Simulation summary

Al₆GaSbAs₆ [Imm2, No. 44] | DFT (PBE) | mean atomic volume: 24 Å3/atom
TiSiO₄ [P6̄m2, No. 187], -0.5% strain applied along the [112̄0] axis | PET-OMat-S (machine-learned potential) | mean atomic volume: 21 Å3/atom
Cd₃SeTe₂ [C2, No. 5], (001) in-plane biaxial strain of +1.5% | DFT (PBEsol) | mean atomic volume: 29 Å3/atom
LiZn [Pm-3m] | DFT (PBEsol) (remark: doubtful) | mean atomic volume: 14 Å3/atom [expt.: LiZn (Fd-3m): volume = 15.14 Å³/atom (diffraction)]